DFT results

[HSE06+D3(BJ)] Zn6Te5S in #8, +1% (001) biaxial strain: calculated bandgap energy = 1.37 eV
[PBEsol] Ti3VIn2 in P4/mmm, at 10 GPa (remark: without LO-TO splitting): top zone-centre optical mode = 308 1/cm
[r2SCAN+D3(BJ)] W3MoS3Se5 in #156, -2% (0001) biaxial strain: relative change in the (0001) interplanar spacing = 0.806 %
[RS-DDH] beryllium selenide in #136: calculated bandgap energy = 3.98 eV; vs observed: BeSe (F-43m): band gap 4.0 eV
[LDA] SrGe2Te3 in #164: mean atomic volume = 28.6 A^3/atom
[PBEsol] Dy2CuAu in #225, applied [110]–[001] shear of +4.5%: DOS near EF (about ±0.2 eV) = 3.933 states/eV per atom, average vF = 0.875 10⁵ m/s, degree of spin polarisation around EF = -85.73 %, largest on-site spin moment = 4.654 Bohr magnetons, E_strain = -48.13 meV/atom, shear stress τ = 1.527 GPa
[MS2] YAuOSe in #129: calculated bandgap energy = 0.66 eV
[PET-MAD-S 1.6 (machine-learned potential)] 4H-SiC in P63mc: mean atomic volume = 10.4 A^3/atom; vs observed: SiC (R3m): volume 10.33 Å³/atom (diffraction)
[LDA] Sc2InAl2N5 in R-3m (remark: doubtful: it includes the strain energy of another functional's geometry): E_f = -1.48 eV atom⁻¹
[HSE12+SOC] γ-titanium aluminide in #123: calculated bandgap energy = 0.00 eV; vs observed: TiAl (phase not stated): band gap 0 eV (metallic, no gap)
[r2SCAN] CdBeSSe in #115: mean atomic volume = 20.9 A^3/atom
[HSE06] zircon (ZrSiO4): calculated bandgap energy = 6.42 eV; vs observed: band gap 6.5 eV (body-centred tetragonal, approximate)